Computed values

* Ti2SiGeO8 (Immm), +1.5% biaxial strain in the (001) plane: DFT-PBEsol theoretical lowest direct band-gap energy E_dir 1.098 eV
* tin dioxide (SnO2) (Fd-3m): DFT-PBEsol theoretical lowest direct band-gap energy E_dir 1.682 eV [experiment: SnO2 (P42/mnm): band gap 3.6 eV (n-type)]
* ScBiAl2O6 (I-42m): LAK theoretical lowest direct band-gap energy E_dir 3.518 eV
* Bi2S3 (R-3m), +0.75% biaxial strain in the (0001) plane: r2SCAN+D4 theoretical lowest direct band-gap energy E_dir 0.995 eV [experiment: Bi2S3 (Pnma): smallest direct gap 1.7 eV (electrodeposited film)]
* AlBN2 (P-6m2): PBE0 theoretical lowest direct band-gap energy E_dir 4.413 eV
* CaF2 (Fm-3m): LDA+U theoretical lowest direct band-gap energy E_dir 7.598 eV [experiment: smallest direct gap 12.1 eV (far-UV reflectance)]
* YGa2Al3N6 (P3m1): WC theoretical lowest direct band-gap energy E_dir 2.229 eV
* CdZn2Se3 (P3m1), +1.5% uniaxial strain along [11-20]: PBE0@PBE theoretical lowest direct band-gap energy E_dir 2.376 eV
* La2WO6 (P212121), -1% uniaxial strain along [010]: DFT-PBEsol theoretical lowest direct band-gap energy E_dir 3.316 eV
* strontium nitride chloride (Sr2NCl) (R-3m), +2% biaxial strain in the (0001) plane, other dimensions held: HSE06@PBE theoretical lowest direct band-gap energy E_dir 3.068 eV
* wurtzite GaP (P63mc): DFT-PBEsol theoretical lowest direct band-gap energy E_dir 1.293 eV [experiment: GaP (P63mc): band gap 2.19 eV (nanostructure, film, 10 K, photoluminescence excitation)]
* ordered Ga1.5Al0.5O3 (Cm), +3% uniaxial strain along [001]: PBE0@PBE theoretical lowest direct band-gap energy E_dir 5.338 eV [experiment: Ga1.5Al0.5O3 (alloy, monoclinic beta, C2/m): band gap 5.15 eV (film, XPS energy loss onset)]
* InGaN2 (P3m1): PBE0 theoretical lowest direct band-gap energy E_dir 2.105 eV [experiment: In0.5Ga0.5N (alloy, wurtzite, P63mc): band gap 1.75 eV (film, 295 K, optical absorption)]
* MoSSe, freestanding sheet, +3.6% uniaxial strain along a shortest lattice vector: DFT-PBE theoretical lowest direct band-gap energy E_dir 1.410 eV
* Al7PAs6 (R3m), +1.2% uniaxial strain along [0001]: DFT-PBE theoretical lowest direct band-gap energy E_dir 1.776 eV
* ordered HfGe0.5Si0.5O4 (I-4), -3% biaxial strain in the (110) plane: DFT-PBE theoretical lowest direct band-gap energy E_dir 4.529 eV
* ordered YSc0.75In0.25N2 (P2/m): DFT (LDA) theoretical lowest direct band-gap energy E_dir 0.321 eV
* ordered Hf0.5Zr0.5Cl4 (P2), +1.5% biaxial strain in the (001) plane: PBE0@PBE theoretical lowest direct band-gap energy E_dir 6.033 eV
* PbZnS2 (P3m1): DFT (LDA) theoretical lowest direct band-gap energy E_dir 1.492 eV
* HfGe3O8 (P-4m2), at 12 GPa: HSE06@PBE theoretical lowest direct band-gap energy E_dir 4.798 eV
* InScO3 (P63/mmc), on the lattice of InGaO3: DFT-PBE theoretical lowest direct band-gap energy E_dir 2.819 eV
* KNaTiO3 (C2/c), +3% uniaxial strain along [010]: GLLB-SC theoretical lowest direct band-gap energy E_dir 6.139 eV
* PbHfO2S (P4/mmm), at 3 GPa: HSE06@PBE theoretical lowest direct band-gap energy E_dir 2.074 eV
* ordered Ga0.6Al0.4N (I-4m2), +1.5% uniaxial strain along [001]: DFT-PBE theoretical lowest direct band-gap energy E_dir 2.232 eV [experiment: Ga0.6Al0.4N (alloy, wurtzite, P63mc): band gap 4.22 eV (film, 295 K, optical transmission)]